Computed values

Calculations on cubic InRh2Ru (Fm-3m) with r²SCAN (remark: without LO-TO splitting) yield a highest zone-center phonon frequency of 190 cm⁻¹.

With r²SCAN, we obtain for GaAlP2 (P-4m2) (-1.6% biaxial strain in the (110) plane) (remark: without LO-TO splitting) a highest zone-center phonon frequency of 467 cm⁻¹.

With PBEsol, we obtain for tetragonal SnIn2Cu2Sb (P-4m2) (remark: without LO-TO splitting) a highest zone-center phonon frequency of 162 cm⁻¹.

Calculations on rhombohedral SnCoO3 (R-3) with rigid-ion Morse (force field) (remark: without LO-TO splitting) yield a highest zone-center phonon frequency of 744 cm⁻¹.

Calculations on Hg2ZnSe3 (P3m1) (at 8 GPa) with r²SCAN (remark: without LO-TO splitting) yield a highest zone-center phonon frequency of 253 cm⁻¹.

Calculations on Cd5SSe3Te (R3m) (at 8 GPa) with Stillinger-Weber (force field) (remark: without LO-TO splitting) yield a highest zone-center phonon frequency of 390 cm⁻¹.

With SevenNet-0 (machine-learned potential), we obtain for Ge7STe6 (R-3m) (remark: without LO-TO splitting) a highest zone-center phonon frequency of 184 cm⁻¹.

Calculations on Li3Lu2ScPt3Ge3 (Imm2) with PBEsol (remark: without LO-TO splitting) yield a highest zone-center phonon frequency of 385 cm⁻¹.

With r²SCAN, we obtain for cubic NbZrF6 (Fm-3m) (on the lattice of TiNbF6) (remark: without LO-TO splitting) a highest zone-center phonon frequency of 651 cm⁻¹.

With r²SCAN, we obtain for hexagonal Li2Te (P63/mmc) (remark: without LO-TO splitting) a highest zone-center phonon frequency of 486 cm⁻¹.

With r²SCAN, we obtain for GaAl2N3 (C222) (remark: without LO-TO splitting) a highest zone-center phonon frequency of 788 cm⁻¹.

Calculations on tetragonal InAgSe2 (-4.5% uniaxial strain along [110], other dimensions held) with r²SCAN (remark: without LO-TO splitting) yield a highest zone-center phonon frequency of 221 cm⁻¹. In experiments on unstrained InAgSe2 (I-42d), the highest zone-centre phonon is 219 cm⁻¹ (single crystal, polarised far-infrared reflectivity at room temperature).

Calculations on tetragonal YLa2Ag (P4/mmm) with r²SCAN (remark: without LO-TO splitting) yield a highest zone-center phonon frequency of 135 cm⁻¹.

With PET-OMAD-S (machine-learned potential), we obtain for tetragonal Mg2PbH6 (P4/mmm) (remark: without LO-TO splitting) a highest zone-center phonon frequency of 1715 cm⁻¹.

With MACE-MPA-0 (machine-learned potential), we obtain for K2NaOBr (P4/mmm) (remark: without LO-TO splitting) a highest zone-center phonon frequency of 387 cm⁻¹.

With PBEsol, we obtain for TiO2-B (+2.25% shear strain between [001] and [010]) (remark: without LO-TO splitting) a highest zone-center phonon frequency of 835 cm⁻¹. When TiO2 (C2/m) is measured, the highest zone-centre phonon is 857 cm⁻¹ (nanostructure, Raman spectroscopy).

Calculations on orthorhombic RhIrPb2N2 (Pmmm) with PET-OMat-S (machine-learned potential) (remark: without LO-TO splitting) yield a highest zone-center phonon frequency of 837 cm⁻¹.

Calculations on orthorhombic Ti4N3 (Cmmm) with HSEsol (remark: without LO-TO splitting) yield a highest zone-center phonon frequency of 666 cm⁻¹.

With Stillinger-Weber (force field), we obtain for rhombohedral ZnHg3Se4 (R3m) (remark: without LO-TO splitting) a highest zone-center phonon frequency of 311 cm⁻¹.

With HSE12s, we obtain for rhombohedral OsCsF6 (R-3m) (+2.4% shear strain between [1-100] and [11-20]) (remark: without LO-TO splitting) a highest zone-center phonon frequency of 714 cm⁻¹.

Calculations on monoclinic Nb3Zr3C4 (C2) with PET-OMAD-S (machine-learned potential) (remark: without LO-TO splitting) yield a highest zone-center phonon frequency of 665 cm⁻¹.

Calculations on monoclinic TiSnO3 (P21/m) with rVV10 (remark: without LO-TO splitting) yield a highest zone-center phonon frequency of 751 cm⁻¹. Measurements on TiSnO3 (R-3) find a highest zone-centre phonon of 706 cm⁻¹ (powder, 300 K, Raman).

With r²SCAN, we obtain for half-Heusler SnAuMg (remark: without LO-TO splitting) a highest zone-center phonon frequency of 209 cm⁻¹.

Calculations on hexagonal PdTaS2 (P-6m2) with PBEsol (remark: without LO-TO splitting) yield a highest zone-center phonon frequency of 482 cm⁻¹.